DFT results

Formula	Symmetry	System	Method	Remark	Highest optical phonon frequency at Γ [cm^-1]	measured
rhombohedral Sb	R-3m	at 0.5 GPa	SevenNet-l3i5 (machine-learned potential)	without LO-TO splitting	148	Sb (rhombohedral beta-antimony, R-3m) at ambient pressure: highest zone-centre phonon 150.1 cm⁻¹ (Raman microscopy)
In4Ga2PAs5	C2	-	SevenNet-0 (machine-learned potential)	without LO-TO splitting	299	-
LaLuO3	P3m1	(0001) in-plane biaxial strain of -2.4%, no out-of-plane cell relaxation	PBE	without LO-TO splitting	522	-
wurtzite BP	-	external pressure of 5 GPa	PBEsol	without LO-TO splitting	831	BP (zinc blende, F-43m) at ambient pressure: highest zone-centre phonon 794 cm⁻¹ (300 K, Raman scattering)
hcp Pd	P63/mmc	+2% biaxial strain in the (10-10) plane, other dimensions held	EAM (force field)	without LO-TO splitting	178	-
InBN2	I-42d	-	PET-OMAD-S (machine-learned potential)	without LO-TO splitting	815	-
rutile SnO2	P42/mnm	-2% uniaxial strain along [001]	rigid-ion Morse (force field)	without LO-TO splitting	862	unstrained SnO2 (rutile, P42/mnm): highest zone-centre phonon 779.5 cm⁻¹ (powder, 80 K, Raman spectroscopy)
SnSSe	-	sheet, biaxial in-plane strain ε = +1%	PBEsol	without LO-TO splitting	320	-